According to GGA-PBEsol, ZrTiCu₄In₂ (P4/mmm, tetragonal) has a density of states within about 0.2 eV of the Fermi level of 0.415 states/eV per atom, a shear modulus (Hill average) of 55.47 GPa, a Young's modulus (Hill average) of 146.3 GPa, an elastic constant C11 of 230.3 GPa, an elastic constant C12 of 56.43 GPa and an elastic constant C13 of 117.3 GPa.
According to GGA-PBEsol, RhPt₃ (P4/mmm, tetragonal) has a density of 19.51 g/cm³, a mean distance to the nearest neighbour of 2.715 Å, a lattice constant a of 2.745 Å, a lattice constant c of 7.773 Å and a mean distance from the Rh site to its 12 nearest neighbours of 2.718 Å.
At the GGA-PBEsol level, NiS (nickel(II) sulfide) (F4̄3m, cubic) (remark: without LO-TO splitting) shows a highest zone-center phonon frequency of 358 cm-1. As measured, NiS (R3m) has a highest zone-centre phonon of 370 cm⁻¹ (Raman).
At the r²SCAN-L level, HgMg₃Se₄ (P4̄3m, cubic) shows a formation energy of -1.08 eV/atom.
At the r2SCAN meta-GGA level, MnCoNi₄ (Pmm2, orthorhombic) (at p = 20 GPa) shows a lattice constant a of 2.455 Å, a lattice constant b of 3.399 Å, a lattice constant c of 7.321 Å, a density of 9.477 g/cm³, a mean distance to the nearest neighbour of 2.400 Å and a shortest distance from Mn to its first shell of neighbours of 2.449 Å.
According to r²SCAN+D4, SrMg2TeO6 (R-3) (at 2.5 GPa) (remark: without LO-TO splitting) has a highest zone-center phonon frequency of 771 cm-1.
At the r2SCAN meta-GGA level, V₃W (Fm3̄m, cubic) shows a density of states within about 0.2 eV of the Fermi level of 1.338 states/eV per atom, a mean Fermi velocity of 4.451 10⁵ m/s, a Drude plasma energy (mean over directions) of 7.857 eV and a resistivity times mean free path, ρλ (mean over directions) of 4.278 10⁻¹⁶ Ω m².
At the PET-OMAD-S (machine-learned potential) level, Ba₂IrCu (R3m, rhombohedral) (biaxial ε_∥ = -1.5%, (0001) plane) shows an energy relative to the unstrained cell of 4.467 meV/atom and a mean in-plane stress, positive in tension of -1.431 GPa.
At the r²SCAN+D3(BJ) level, BaSiF₆ (barium hexafluorosilicate) (Fm3̄m, cubic) shows a calculated smallest direct gap of 7.796 eV.
According to GGA-PBEsol, tetragonal rutile tin dioxide (biaxial ε_∥ = +3.6%, (110) plane) has a volume of 13.0 Å³/atom. In experiments on unstrained SnO2 (P42/mnm), the volume is 11.97 Å³/atom (diffraction).
According to HSE06 hybrid DFT, Cd₆S₅Te (Cm, monoclinic) has a calculated smallest direct gap of 1.156 eV.
According to GGA-PBEsol, CaPdAuP2 (I-4m2) has a lowest optical phonon at the zone centre (negative if imaginary) of 43.74 cm⁻¹, a resistivity from phonons at 300 K (in the basal plane) of 40.63 μΩ cm, a resistivity from phonons at 300 K (along c) of 24.81 μΩ cm, an electron-phonon coupling constant λ of 0.560 and an electrons' mean free path at 300 K of 5.845 nm.
According to WC, Er₂O₂S (erbium oxysulfide) (P3̄m1, trigonal) has a largest spin moment on one atom of 2.794 μB.
According to GGA-PBEsol, SnPb4S2Te3 (Cm) has a mean distance from the Pb site to its first shell of neighbours of 3.134 Å.
At the HSE06 hybrid DFT level, Mg3BeSTe3 (R3m) (remark: without LO-TO splitting) shows a highest zone-center phonon frequency of 428 cm-1.
At the GGA-PBEsol level, In₂Ga₄SbP₅ (Cm, monoclinic) shows a highest zone-centre vibration of the computed cell of 369.1 cm⁻¹ and an energy of mixing from InGa2P3 and InGa2Sb3 in the Cmc21 structure of 41.47 meV/atom.
At the PET-OMAD-S (machine-learned potential) level, Ga4AlSb5 (I-4) shows a volume of 28.6 Å³/atom.
At the HSE06 hybrid DFT level, HfRh4Zn2Ga (P4/mmm) shows an elastic constant C33 of 309.3 GPa, an elastic constant C44 of 100.5 GPa, a Poisson's ratio (Hill average) of 0.299, a longitudinal speed of sound in a polycrystal of 5.302 km/s, a transverse speed of sound in a polycrystal of 2.838 km/s and an elastic Debye temperature of 389.6 K.
According to PBEsol+D3(BJ), hexagonal La2O3 (P-3m1) has a static dielectric constant of 23.7. In the lab, it shows a static permittivity of 30 (approximate).
At the HSE06 hybrid DFT level, MgSc₃Co₂ (P4/mmm, tetragonal) shows a volume of 18.9 Å³/atom.
At the r²SCAN+D3(BJ) level, Hf2ZrSe2Te4 (P3m1) (-0.8% uniaxial strain along [11-20]) shows a lowest optical phonon at the zone centre (negative if imaginary) of 16.92 cm⁻¹.
At the N12 level, Pb₃SiGe₄ (Amm2, orthorhombic) shows a formation energy of 0.36 eV/atom.
According to PET-MAD-S 1.6 (machine-learned potential), BiAlF₆ (R3̄, rhombohedral) (remark: doubtful: it relaxed to a cell whose proportions differ from the given one's by over 8%) has a bulk modulus of 21 GPa.
According to GGA-PBEsol, HfRhNiCu (Pmmm, orthorhombic) (biaxial ε_∥ = -1.6%, (001) plane) (remark: without LO-TO splitting) has a highest zone-center phonon frequency of 244 cm-1.
At the HSE06 hybrid DFT level, Ge₃Si₁₁ (I4̄m2, tetragonal) shows a calculated smallest direct gap of 1.048 eV and a hole mass (harmonic mean over directions) of 0.208 m_e.
According to SevenNet-l3i5 (machine-learned potential), Ba₂In₂O₅ (barium indate) (I4̄2m, tetragonal) has a shear modulus (Hill average) of 29.56 GPa, a Young's modulus (Hill average) of 79.52 GPa, an elastic constant C11 of 130.6 GPa, an elastic constant C12 of 51.17 GPa, an elastic constant C13 of 74.68 GPa and an elastic constant C33 of 107.4 GPa.
According to HSE06 hybrid DFT, SrPb₂O₂Br₂ (C2/m, monoclinic) (at the lattice parameters of SrPb₂O₂Cl₂) has a calculated band gap of 3.21 eV.
At the GGA-PBEsol level, AgSn₂ (Pnnm, orthorhombic) shows a calculated band gap of 0.00 eV.
According to GGA-PBEsol, Ta₂W (I4/mmm, tetragonal) has an elastic constant C13 of 186.7 GPa, an elastic constant C33 of 344.6 GPa, an elastic constant C44 of 58.42 GPa, a Poisson's ratio (Hill average) of 0.373, a longitudinal speed of sound in a polycrystal of 4.296 km/s and a transverse speed of sound in a polycrystal of 1.935 km/s.
According to GGA-PBEsol, PbHfSe3 (P-1) has a formation energy of -0.88 eV/atom.
According to r2SCAN meta-GGA, Na2TlBiI6 (R3) has a formation energy of -1.08 eV/atom.
At the GGA-PBEsol level, SrAl₂GaSi (I4mm, tetragonal) shows a density of 3.949 g/cm³, a mean distance to the nearest neighbour of 2.707 Å, a lattice constant a of 4.330 Å, a lattice constant c of 10.74 Å and a mean distance from the Sr site to its 16 nearest neighbours of 3.381 Å.